Computed values

Ta2NiSe6 in C2/m, No. 12 (2 GPa) was studied in rVV10, where its V/N equals 22 Å^3/atom.
Within PET-OMAD-S+D3(BJ) (machine-learned potential), KInS2 in Pna21 (+1% biaxial strain in the (100) plane) is found to have a V/N of 26 Å^3/atom. Experimentally, unstrained KInS2 (C2/c) has a volume of 27.91 Å³/atom (diffraction).
Within r2SCAN-L, sphalerite zinc selenide (initialized as B3 (zinc blende)) is found to have a V/N of 23 Å^3/atom. As measured, it has a volume of 22.55 Å³/atom (diffraction).
Within DFT (PBEsol), TaCo in Pmma is found to have a V/N of 14 Å^3/atom.
Within DFT (r2SCAN), Ga4In3Sb3As4 in R3m, No. 160 ((10-10)-plane biaxial strain: -2%) is found to have a V/N of 27 Å^3/atom.
Within vdW-DF3-opt1, InAg4Sc5 in P4/mmm, No. 123 ((001)-plane biaxial strain: +2.25%) is found to have a V/N of 20 Å^3/atom.
Within PET-OMat-S (machine-learned potential), LaGdNi4Ga2 in P-6m2 (at 4 GPa) is found to have a V/N of 17 Å^3/atom.
NbTi2ZrN4 in R3m, No. 160 was studied in DFT (PBEsol), where its V/N equals 10 Å^3/atom.
Within Stillinger-Weber (force field), wurtzite mercury telluride is found to have a V/N of 34 Å^3/atom. When HgTe (F-43m) is measured, the volume is 34.01 Å³/atom (diffraction).
In3Al3Ga4P4Sb6 in Cm, No. 8 was studied in PET-OMat-S (machine-learned potential), where its V/N equals 28 Å^3/atom.
Within DFT (PBEsol), CmO2 in Fm-3m, No. 225 ((111)-plane biaxial strain: -1.5%) is found to have a V/N of 13 Å^3/atom.
dibarium trisilicate in P21, No. 4 ((001)-plane biaxial strain: -0.75%) was studied in rigid-ion Morse (force field), where its V/N equals 16 Å^3/atom. In experiments on unstrained Ba2Si3O8 (P21), the volume is 15.67 Å³/atom (diffraction).